Formula, Symmetry, System, Theory, Remark, Maximum zone-center phonon frequency (no LO-TO splitting) [cm^-1], measured
hexagonal NiSe, -, -, SevenNet-l3i5 (machine-learned potential), without LO-TO splitting, 256, -
rock-salt KCl, Fm-3m, at 2 GPa, GGA-PBEsol, without LO-TO splitting, 171, KCl (Fm-3m) at ambient pressure: highest zone-centre phonon = 145.4 cm⁻¹
Al₂CuTi, P4/mmm, -, EAM (force field), doubtful: it relaxed to a cell whose proportions differ from the given one's by over 8%; without LO-TO splitting, 301, -
cubic SnBaO₃, Pm3̄m, under 5 GPa, GGA-PBE, without LO-TO splitting, 627, "SnBaO3 (cubic perovskite, Pm-3m): highest zone-centre phonon = 723 cm⁻¹ (single crystal, LO3 mode, flux-grown, far-IR spectroscopy)"
InCuAu₂, P3m1, -, GGA-PBEsol, without LO-TO splitting, 209, -
AuGa2, Fm-3m, at 2.5 GPa, GGA-PBEsol, without LO-TO splitting, 159, -
MgPb₂S₃, P3̄m1, -, PET-OMAD-S (machine-learned potential), without LO-TO splitting, 299, -
Cs2GeH6, Fm-3m, -, GGA-PBEsol, without LO-TO splitting, 1627, -
L12 Ni₃Ge, -, -, GGA-PBE, without LO-TO splitting, 281, -
Pd₂LuSb, Fm3̄m, -, GGA-PBEsol, without LO-TO splitting, 131, -
Ta₂Nb, P3̄m1, at the lattice parameters of NbMo₂, GGA-PBEsol, without LO-TO splitting, 209, -
antifluorite Li₂O, -, +2% biaxial strain parallel to (001), GGA-PBEsol, without LO-TO splitting, 539, "unstrained Li2O (antifluorite, Fm-3m): highest zone-centre phonon = 520 cm⁻¹ (powder, Raman spectroscopy)"
hexagonal close-packed Ag, -, "[11̄00] axis strained by +3%, remaining dimensions unchanged", EAM (force field), without LO-TO splitting, 162, -
Mo₂NbW, P2/m, -, MACE-MPA-0 (machine-learned potential), without LO-TO splitting, 239, -
Al₆WCu, P4/mmm, -, r²SCAN, without LO-TO splitting, 371, -
Mg₂Si, Fm3̄m, -, PET-OMAD-S (machine-learned potential), without LO-TO splitting, 279, "highest zone-centre phonon = 266.9 cm⁻¹ (300 K, infrared-active TO mode)"
rock-salt LaP, -, under 8 GPa, GGA-PBEsol, without LO-TO splitting, 205, -
TiSiC2, P3m1, -, GGA-PBEsol, without LO-TO splitting, 721, -
TaLuS2, P-6m2, -, PET-OMat-S (machine-learned potential), without LO-TO splitting, 371, -
Al₃PSb₂, Imm2, -, PET-OMAD-S (machine-learned potential), without LO-TO splitting, 406, -
alpha-MoB₂, -, under 8 GPa, GGA-PBEsol, without LO-TO splitting, 892, -
C15 V₂Zr, -, at the lattice parameters of ZrMo₂, PET-OMat-S (machine-learned potential), without LO-TO splitting, 179, -
rock-salt PbSe, Fm-3m, at 4 GPa, GGA-PBEsol, without LO-TO splitting, 81, "PbSe (NaCl type, Fm-3m) at ambient pressure: zone-centre TO phonon = 44 cm⁻¹ (77 K)"
MgSiSe₃, R3̄, -, GGA-PBEsol, without LO-TO splitting, 392, -
ZrTiC₂, I4₁/amd, -, GGA-PBEsol, without LO-TO splitting, 616, -
B2 CdAg, -, under 6 GPa, GGA-PBE, without LO-TO splitting, 157, -
WVCN, P3m1, -, MACE-MPA-0 (machine-learned potential), without LO-TO splitting, 473, -
Al₃InAs₄, P4̄3m, -, PET-OMAD-S (machine-learned potential), without LO-TO splitting, 351, -
Sc2GaAlN4, R3m, -, GGA-PBEsol, without LO-TO splitting, 706, -
Janus SnSSe, P3m1, +2% biaxial strain parallel to (0001), DFT-LDA, without LO-TO splitting, 291, -
ZrHfN₂, P4/mmm, at the lattice parameters of HfZrC₂, MACE-MPA-0 (machine-learned potential), without LO-TO splitting, 381, -
anatase TiO2, I41/amd, +1% biaxial strain in the (001) plane, GGA-PBEsol, without LO-TO splitting, 597, "unstrained TiO2 (anatase, I41/amd): highest zone-centre phonon = 639 cm⁻¹ (powder, Raman)"